DFT results

WC gives wurtzite MgTe ((0001)-plane biaxial strain: +1.5%) an E$_{strain}$ of 2.444 meV per atom and a mean in-plane normal stress in the tension-positive convention of 0.837 GPa.
Experiment gives unstrained Mn2CoSn (F-43m) a saturation moment per atom of 0.745 μB (polycrystal, 5 K, SQUID). r2SCAN gives Mn2CoSn [F-43m] (-1% biaxial strain in the (111) plane) (remark: doubtful: a reported test of magnetic order or of stability may not show what is said of it) a net magnetic moment μ of 2.25 μ_B/atom.
r2SCAN+SOC gives Cu2TlAlSeS3 [P1] an energy of mixing ΔE$_{mix}$ (reference states: Cu$_2$TlAlSe$_4$ and Cu$_2$TlAlS$_4$, both in space group I$\bar{4}$) of 2.767 meV per atom.
LDA+SOC predicts that SnSi3 [P-6m2] (on the lattice of GeSi3) has a density of states within about 0.2 eV of the Fermi energy of 0.129 states/eV per atom.